Computed values

* Sn3Ge2 (R3m): GFN1-xTB (tight binding) mean atomic volume 29.5 Å^3/atom
* Ti3Ni3GeSi2 (P-62m): r2SCAN mean atomic volume 13.2 Å^3/atom
* HfCo2In (Fm-3m): SevenNet-l3i5 (machine-learned potential) mean atomic volume 15.2 Å^3/atom
* Al3As2Sb (I-4m2), at p = 4 GPa: HSE06 mean atomic volume 23.6 Å^3/atom
* BeMg3O4 (I-42m): MACE-MPA-0 (machine-learned potential) mean atomic volume 10.8 Å^3/atom
* Mg2CdZn2O5 (R-3m), +1.5% uniaxial strain along [1-100]: BEEF-vdW mean atomic volume 10.8 Å^3/atom
* Mg4IrPdGe2 (P-6m2): HISS mean atomic volume 17.3 Å^3/atom
* CaLaGaSi (Amm2): PBEsol mean atomic volume 25.1 Å^3/atom
* RbBe2F5 (C2): HISS mean atomic volume 14.8 Å^3/atom; vs observed: RbBe2F5 (P1): volume 14.31 Å³/atom (diffraction)
* Al2B2As3P (Pm): r2SCAN mean atomic volume 17.4 Å^3/atom
* CdHg2Zn2Se5 (Imm2): PBEsol mean atomic volume 26.0 Å^3/atom
* L12 titanium trialuminide (Pm-3m): HSE03 mean atomic volume 15.5 Å^3/atom
* IrSnTe4 (C2/m), +3% uniaxial strain along [001]: PBEsol mean atomic volume 27.4 Å^3/atom
* chalcopyrite ZnSnAs2 (I-42d): r2SCAN mean atomic volume 25.3 Å^3/atom; vs observed: volume 25.04 Å³/atom (diffraction)
* RuSn2 (I4/mcm), +2% equibiaxial strain in (110): optB88-vdW mean atomic volume 21.5 Å^3/atom; vs observed: unstrained RuSn2 (I4/mcm): volume 19.37 Å³/atom (diffraction)
* NiRu2Al3 (P-3m1): LDA mean atomic volume 12.4 Å^3/atom
* Ba2Cu3Ga (Pmm2): r2SCAN+SOC mean atomic volume 25.4 Å^3/atom
* Sr2CaSbBr2Cl (P4/mmm): HSE06 mean atomic volume 35.6 Å^3/atom
* Zr3Ga (P6_3/mmc): PET-OMat-S (machine-learned potential) mean atomic volume 20.8 Å^3/atom
* HfNbW2C4 (Cmmm): PET-MAD-S 1.6 (machine-learned potential) mean atomic volume 11.0 Å^3/atom
* Hg2Cd3S4Se (R3m), +3% equibiaxial strain in (0001): HSE06 mean atomic volume 27.3 Å^3/atom
* ZrTiSi2 (Pmc2_1): LDA mean atomic volume 15.7 Å^3/atom
* Rb2LiScCl6 (Fm-3m): PBEsol mean atomic volume 25.0 Å^3/atom
* CsZnAs (Cmcm): LDA mean atomic volume 28.8 Å^3/atom